Crystal  Space group  Case  Functional  Remark  Result  experiment
NbAg3Se4  Ima2  -  DFT-PBE  doubtful: it includes the strain energy of another functional's geometry  energy relative to the ordered P-43m structure 205.8 meV per atom  -
NiO  -  2D sheet, under an in-plane biaxial strain of +1%  DFT (LDA)  -  density of states within about 0.2 eV of the Fermi energy 0.950 states/eV per atom; spin polarisation near the Fermi level -41.94 %; largest atomic spin magnetic moment 0.801 μB  -
Sc2CdO4  Fd-3m  -  DFT (LDA)  -  calculated band gap E_g 2.69 eV  -
PtMn3F8  P-42m  -  DFT-PBEsol  -  magnetic moment 0.25 μB per atom  -
MoWSe4  -  2D sheet, under an in-plane biaxial strain of +1%  PW91  -  m_h* (harmonic average over directions) 0.526 m_0  -
Ga4AsP3  P-43m  +2.4% uniaxial strain along [110]  DFT-PBE  -  ρ_calc 4.251 g/cc; average distance from each atom to its closest neighbor 2.403 Å; minimum distance from As to its nearest neighbors 2.454 Å; first-shell As bond distance (max.) 2.474 Å; average Poisson strain -0.512 %  -
Al2InN3  Cmc21  +3% biaxial strain in the (001) plane, other dimensions held  HSE06@PBE  -  calculated smallest direct gap 2.829 eV  -
Hf2ZrS6  C2/m  +1% biaxial strain in the (001) plane  DFT-PBEsol  -  calculated smallest direct gap 0.922 eV  -
GaPtCa  Pnma  [100] axis strained uniaxially by -2%  PET-OMat-S (machine-learned potential)  -  atomic volume 20.2 Å3/atom  unstrained GaPtCa (Pnma): volume = 20.14 Å³/atom (diffraction)
Heusler SnMnNi2  -  -0.75% equibiaxial strain in (111)  DFT-PBEsol  -  density of states within about 0.2 eV of the Fermi energy 0.648 states/eV per atom; average Fermi velocity 4.425 10⁵ m/s; spin polarisation near the Fermi level -28.69 %; largest atomic spin magnetic moment 3.457 μB; strain energy 1.549 meV per atom; average in-plane normal stress (+ tensile, − compressive) -2.414 GPa  -
Ba2TiSnO6  Pmm2  +2% biaxial strain in the (001) plane  rigid-ion Morse (force field)  doubtful  atomic volume 13.7 Å3/atom  -
Ta2ZrN3  P-6m2  -  PET-OMat-S (machine-learned potential)  -  C44 145.5 GPa; Poisson's ratio (Voigt–Reuss–Hill average) 0.299; aggregate compressional wave velocity V_P 6.104 km s⁻¹; transverse wave speed c_T in a polycrystalline solid 3.269 km s⁻¹; Debye temperature from elastic constants 482.1 K  -
tetragonal SrHfO3  I4/mcm  -  DFT-PBEsol  -  calculated band gap E_g 4.07 eV  SrHfO3 (cubic perovskite, Pm-3m): band gap = 6.1 eV
GeBiSbTe4  P2  -1.2% biaxial strain in the (001) plane  DFT (LDA)  -  strain energy 1.514 meV per atom; average in-plane normal stress (+ tensile, − compressive) -0.644 GPa  -
RuCo  Pmm2  -  MACE-MPA-0 (machine-learned potential)  -  formation energy from the elements 0.17 eV per atom  -
Zn4As2Se  P-6m2  -  optB88-vdW  -  atomic volume 25.1 Å3/atom  -
NaCsSe  P4/nmm  -  DFT-PBE  -  atomic volume 34.7 Å3/atom  volume = 33.56 Å³/atom (diffraction)
marcasite-type FeSe2  -  [010] axis strained uniaxially by -1.2%  DFT-PBE  doubtful  first-shell Fe bond distance (max.) 2.376 Å; average Poisson strain 0.177 %  -
wurtzite SiGe  P63mc  -  GFN1-xTB (tight binding)  -  aggregate compressional wave velocity V_P 5.916 km s⁻¹; transverse wave speed c_T in a polycrystalline solid 3.246 km s⁻¹; Debye temperature from elastic constants 377.9 K  -
Pb5GeS4Se2  C2/m  -  SevenNet-l3i5 (machine-learned potential)  -  frequency of the lowest Γ-point optical mode (negative values denote imaginary frequencies) -94.67 cm^-1  -
Ga4Cl7  R-3m  at 2 GPa  rev-vdW-DF2  -  m_h* (harmonic average over directions) 2.427 m_0  -
Mn3Co4  R-3m  -  MEAM (force field)  -  frequency of the lowest Γ-point optical mode (negative values denote imaginary frequencies) 55.53 cm^-1  -
W4S5Se3  Cm  Cm-type order, 40% pairs of dissimilar atoms  PBE+D3(BJ)  -  configurational energy relative to the ordered Cm structure containing 35% unlike pairs -3.331 meV per atom  -
InCuP2Se6  P-31c  (0001) biaxial strain, ε_∥ = +1.5%, ε_⊥ = 0  PBE+D3(BJ)  -  strain energy 3.742 meV per atom; average in-plane normal stress (+ tensile, − compressive) 1.760 GPa  -